compound; space group; case; method; computed E_g (direct) [eV]; lab value
Ca1 P1 Zn1; C2/m, No. 12; -; PBEsol+D3(BJ); 0.749; -
AgPbSeF; P4/nmm; (100) surface, 12.3 Å film; HISS; 2.504; -
O5 Sc2 Sr2; C2/m, No. 12; (010) surface, thickness t = 8.2 Å; BLYP; 3.491; -
As1 Sb1 Te3; Pnma, No. 62; 2D form, 3-layer; PBEsol+D3; 0.700; -
Ga1 In5 Sb6; C2, No. 5; (100) surface, thickness t = 13.7 Å; r²SCAN+D4; 0.791; -
Br6 Hg2 Na1 Rb1; R-3, No. 148; (11-20) surface, thickness t = 10.7 Å; hybrid DFT (HSE06); 3.797; -
Hg1 K1 S1; C2/m, No. 12; (001) surface, thickness t = 21.3 Å; r²SCAN+rVV10; 1.406; -
Ag2 Ba2 Se5 Th1; C2/m, No. 12; (100) surface, thickness t = 19.0 Å; hybrid DFT (HSE06); 1.722; -
Bi2 Mg1 Ni2 Zr1; I-42d, No. 122; -; DFT (r2SCAN); 0.309; -
As1 Hg1 Sb1 Sr2; Cmc2_1, No. 36; (010) surface, thickness t = 16.7 Å; BEEF-vdW; 0.238; -
Al2B4N5P; R3; -; HSE12s; 2.938; -
Cd2HgTe3; Imm2; -; HSE12; 1.209; -
Ga1 In4 P4 Sb1; Imm2, No. 44; (010) surface, thickness t = 8.4 Å; HISS+SOC; 1.390; -
Sr2SbBr; R-3m; (11-20) surface, 11.9 Å film; HSE12; 1.449; -
Ca1 Mg1 P2 Sr1; -; (110)-oriented slab, around 8 Å in thickness, indices relative to the ordered structure's axes, outermost Ca exchanged for Ba; DFT (LDA); 0.706; -
As2 Ba1 Li4; R-3m, No. 166; (10-11) surface, thickness t = 11.4 Å; hybrid DFT (HSE06); 1.808; -
Br2 Po2 Th1; C2/m, No. 12; (001) surface, thickness t = 6.7 Å; hybrid DFT (HSE06); 1.714; -
B1 Cd1 Li1 O3; P-1, No. 2; (001) surface, thickness t = 5.5 Å; BEEF-vdW; 3.348; -
Ge1 Rh1 Te1; Pbca, No. 61; (001) surface, thickness t = 11.5 Å; hybrid DFT (HSE06); 0.924; -
Cs2TeI4; I4/mmm; (101) surface, 12.9 Å film; hybrid DFT (HSE06); 2.615; -
F1 K1 Se2 Zr1; P2_1/m, No. 11; (010) surface, thickness t = 5.7 Å; hybrid DFT (HSE06); 1.579; -
Bi1 Nb1 O4; I4_1/a, No. 88; -; HSE12; 4.730; Bi1 Nb1 O4 (P-1): optical gap = 3.36 eV (at an unstated temperature, by diffuse reflectance, on a polycrystal)
Al1 Cl1 Hg1 S1; P3m1, No. 156; (11-20) surface, thickness t = 5.4 Å; HISS+SOC; 3.674; -
S2 Te1 Zn3; Imm2, No. 44; (100) surface, thickness t = 9.9 Å; hybrid DFT (HSE06); 3.120; -
Ge1 O4 Si1; Cmmm, No. 65; (010) surface, thickness t = 9.2 Å; hybrid DFT (HSE06); 4.141; -
NaAgF2; C2/m; (100) surface, 13.6 Å film; HSEsol; 3.833; -
Mg1 N2 Zr1; Pnma, No. 62; (100) surface, thickness t = 9.6 Å; hybrid DFT (HSE06); 2.793; -
Mg1 N2 Zn2; P-3m1, No. 164; (11-20) surface, thickness t = 9.9 Å; DFT (r2SCAN); 0.769; -
AgCuAl2Se4; I-42m; (100) surface, 11.2 Å film; HISS+SOC; 1.855; -
GaTaO4; C2/m; (001) surface, 6.4 Å film; hybrid DFT (HSE06); 5.870; -
Mg2 S1 Se4 Zn3; Cm, No. 8; -; MS1; 2.372; -
Ba1 Bi2 Li4; R-3m, No. 166; (10-11) surface, thickness t = 12.4 Å; hybrid DFT (HSE06); 1.336; -